Bi2S2Se (R-3m) was studied in rev-vdW-DF2, where its formation energy equals -0.39 eV per atom.
intermetallic Cd3IrAu2 (P4/mmm) was studied in DFT-HSE06 (remark: doubtful: it includes the strain energy of another functional's geometry), where its formation energy equals -0.07 eV per atom.
Within DFT-HSE06, intermetallic NiPtAl2 (P4/mmm) (+1.6% strain along the [001] axis, no transverse cell relaxation) (remark: without LO-TO splitting) is found to have a top zone-centre optical mode of 331 cm-1.
Within PET-OMat-S (machine-learned potential), La2RhGe (Amm2) (remark: without LO-TO splitting) is found to have a top zone-centre optical mode of 160 cm-1.
Na2Al2SeS3 (P1) was studied in DFT-HSE06, where its crystal density equals 2.390 g/cc, its ⟨dNN⟩ equals 2.411 Å, its unit cell dimension a equals 5.983 Å, its unit-cell parameter b equals 6.244 Å, its c lattice constant equals 6.396 Å and its average nearest-neighbor distance around Se (CN = 2) equals 2.398 Å.
intermetallic FeCd2 (Cmcm) (fixed FeZn2 cell) was studied in DFT-r2SCAN, where its min. optical phonon freq. at Γ (imag. as negative) equals 65.54 cm-1.
Within DFT-PBEsol, α-SnS (Pnma) (at 3 GPa) is found to have a G_VRH of 32.11 GPa, a VRH-averaged elastic modulus E of 81.17 GPa, a Hill-averaged Poisson ratio of 0.264, a longitudinal wave velocity of the polycrystalline aggregate of 4.197 km/s and a polycrystalline shear wave velocity of 2.377 km/s. As measured, SnS (Pnma) at ambient pressure has a shear modulus of 14.5 GPa (ultrasonic pulse echo), a Young's modulus of 39.6 GPa (ultrasonic pulse echo), a Poisson's ratio of 0.251 (polycrystal, 97% dense, ultrasonic longitudinal and transverse speeds), a longitudinal speed of sound of 3715 m/s (ultrasonic pulse echo) and a transverse speed of sound of 1701 m/s, or 1.701 km/s (ultrasonic pulse echo).
Ag3Ga3S3Te2Se (P31m) was studied in HSE06+D3(BJ), where its theoretical band-gap energy equals 0.00 eV.
Within MS0, the indium telluride In2Te (Cmcm) (biaxial ε∥ = +2%, (100) plane) is found to have a N(E) within ~0.2 eV of EF of 0.387 states/eV per atom.
Within DD-RSH-CAM, the indium tin oxide In4SnO8 (C2/m) is found to have a theoretical band-gap energy of 4.08 eV.
rock-salt SrO (Fm-3m) (+1% uniaxial strain along [110], other dimensions held) was studied in SG4, where its E(ε) − E(0) equals 0.739 meV/atom and its tension-positive uniaxial stress equals 1.617 GPa.
intermetallic SrAlZn2Ga (Imm2) was studied in DFT-PBEsol, where its volume equals 19.8 Å³/atom.
Within DFT-r2SCAN, Ca2Pb3O8 (C2/m) (at 10 GPa) is found to have a unit cell dimension a of 11.17 Å, a unit-cell parameter b of 6.486 Å, a c lattice constant of 5.423 Å, a crystal density of 7.547 g/cc, a ⟨dNN⟩ of 2.154 Å and a minimum first-shell distance around Ca of 2.262 Å.
Within DFT-r2SCAN, intermetallic FePd (I41/amd) is found to have a unit cell dimension a of 3.759 Å, a c lattice constant of 7.789 Å, a crystal density of 9.792 g/cc, a ⟨dNN⟩ of 2.658 Å, a minimum first-shell distance around Fe of 2.658 Å and a longest Fe bond length in the first coordination shell of 2.706 Å.
InB4P3As2 (R3m) (at 6 gigapascals) was studied in MACE-MPA-0 (machine-learned potential), where its min. optical phonon freq. at Γ (imag. as negative) equals 41.59 cm-1.
LaCu2GeSi (I4mm) was studied in WC, where its N(E) within ~0.2 eV of EF equals 0.281 states/eV per atom.